FeMnTe2 [P-3m1, trigonal], uniaxial [0001] strain of -1% by CHGNet 0.3.0 (machine-learned potential) -> mean atomic volume 19.7 A^3/atom
ZnCd2MgS4 [Pm, monoclinic], (001) plane strained biaxially by +1.2% by DFT (PBEsol) -> mean atomic volume 23.0 A^3/atom
Mn5Co4Pd [P4/mmm] by PET-OMat-S (machine-learned potential) -> mean atomic volume 12.3 A^3/atom
Cu2Sc [I4/mmm, tetragonal] by DFT (PBE) -> mean atomic volume 15.1 A^3/atom
GeSi6 [R3m, rhombohedral] by DFT (PBE) -> mean atomic volume 20.8 A^3/atom
NbNa3O8 [I-42m, tetragonal] by PET-OMAD-S (machine-learned potential) -> mean atomic volume 12.3 A^3/atom
AuIn2Sb3 [P-3m1, trigonal] by MACE-MPA-0 (machine-learned potential) -> mean atomic volume 27.5 A^3/atom
bcc Cr by r2SCAN+rVV10 (remark: doubtful) -> mean atomic volume 11.2 A^3/atom; vs experiment: volume = 11.99 Å³/atom (diffraction)
ZnMg3Se4 [P3m1, trigonal] by MACE-MPA-0+D3(BJ) (machine-learned potential) -> mean atomic volume 25.3 A^3/atom
Ga4PAs3 [R3m, rhombohedral] by DFT-LDA -> mean atomic volume 21.9 A^3/atom
SnNiCu2S4 [I-4, tetragonal], (001) plane strained biaxially by -2.25% by SevenNet-l3i5 (machine-learned potential) -> mean atomic volume 19.2 A^3/atom
PdPtTi2Si2 [Pmn21, orthorhombic], uniaxial [001] strain of -1.2% by PET-OMat-S (machine-learned potential) -> mean atomic volume 14.9 A^3/atom
Zn5Mg3Se8 [Pm, monoclinic] by MACE-MPA-0 (machine-learned potential) -> mean atomic volume 25.1 A^3/atom
GaAlAsBi [Pmm2, orthorhombic], uniaxial [001] strain of +1% by DFT (PBE) -> mean atomic volume 28.3 A^3/atom
GaIn3Ag3Au [Amm2, orthorhombic], (010) plane strained biaxially by -1% by AM05 -> mean atomic volume 19.0 A^3/atom
K2PbBr6 [P4/mnc] by DFT (PBE) -> mean atomic volume 36.3 A^3/atom
Sn2CGe [P3m1, trigonal], uniaxial [0001] strain of +2% by PET-OMat-S (machine-learned potential) -> mean atomic volume 22.9 A^3/atom
Co2PBr [P-6m2, hexagonal] by rev-vdW-DF2 -> mean atomic volume 18.2 A^3/atom
Zn3CdO4 [Cm, monoclinic] by PW91 -> mean atomic volume 13.4 A^3/atom
SbSBr [Pnma, orthorhombic], (001) plane strained biaxially by +1.5% by PBE+D3(BJ) -> mean atomic volume 26.4 A^3/atom; vs experiment: unstrained SbSBr (Pnma): volume = 26.18 Å³/atom (diffraction)
GeSi3O8 [C2, monoclinic], uniaxial [010] strain of -1.2% by SevenNet-l3i5+D3(BJ) (machine-learned potential) -> mean atomic volume 13.9 A^3/atom
B2 NaF by DFT (PBE) -> mean atomic volume 11.7 A^3/atom; vs experiment: NaF (Fm-3m): volume = 12.49 Å³/atom (341 K, diffraction)
CuInO [P4322, tetragonal], at 6 GPa by DFT (PBEsol) (remark: doubtful: it relaxed to a cell whose proportions differ from the given one's by over 8%) -> mean atomic volume 16.1 A^3/atom
TiSnO3 [Imma, orthorhombic] by r2SCAN meta-GGA -> mean atomic volume 12.1 A^3/atom